PBEsol run on Sr4Te3Se (Pm-3m, No. 221) finished: density = 4.856 g/cm³, mean distance to the nearest neighbour = 3.262 Å, lattice constant a = 6.525 Å, mean distance from the Sr site to its 6 nearest neighbours = 3.262 Å
LDA run on Ti2Si3C3Sn2 (R3m, No. 160) finished: density = 5.039 g/cm³, mean distance to the nearest neighbour = 2.121 Å, lattice constant a = 3.129 Å, lattice constant c = 52.86 Å, mean distance from the Ti site to its first shell of neighbours = 2.601 Å
PBE run on HfZrPt6B (P4mm, No. 99) finished: density = 16.92 g/cm³, mean distance to the nearest neighbour = 2.494 Å, lattice constant a = 3.936 Å, lattice constant c = 9.190 Å, mean distance from the Pt site to its first shell of neighbours = 2.738 Å
PBEsol run on cadmium selenite (Pnma, No. 62) finished: density = 6.764 g/cm³, mean distance to the nearest neighbour = 2.078 Å, lattice constant a = 5.549 Å, lattice constant b = 7.833 Å, lattice constant c = 5.408 Å, mean distance from the Se site to its 6 nearest neighbours = 2.045 Å; vs measured: a = 6.277, b = 8.085, c = 5.294 Å (298 K, diffraction, on the paper's own axes)
PBE run on Mg8S4Te3Se (P3m1, No. 156) finished: density = 2.972 g/cm³, mean distance to the nearest neighbour = 2.535 Å, lattice constant a = 8.553 Å, lattice constant c = 6.918 Å, mean distance from the Mg site to its 4 nearest neighbours = 2.619 Å
PBE run on PdPt3GeSi (Pmma, No. 51) finished: density = 14.21 g/cm³, mean distance to the nearest neighbour = 2.519 Å, lattice constant a = 5.645 Å, lattice constant b = 3.850 Å, lattice constant c = 8.521 Å, mean distance from the Pt site to its first shell of neighbours = 2.801 Å
rev-vdW-DF2 run on iron ditelluride (P-3m1, No. 164) finished: density = 7.548 g/cm³, mean distance to the nearest neighbour = 2.570 Å, lattice constant a = 3.710 Å, lattice constant c = 5.741 Å, shortest distance from Fe to another atom = 2.570 Å; vs measured: FeTe2 (marcasite, Pnnm): density = 8.07 g/cm³ (from X-ray cell)
PBE run on Sr2IrVO6 (I4/m, No. 87) finished: density = 7.096 g/cm³, lattice constant a = 5.521 Å, lattice constant c = 7.897 Å, mean distance from the V site to its 6 nearest neighbours = 1.916 Å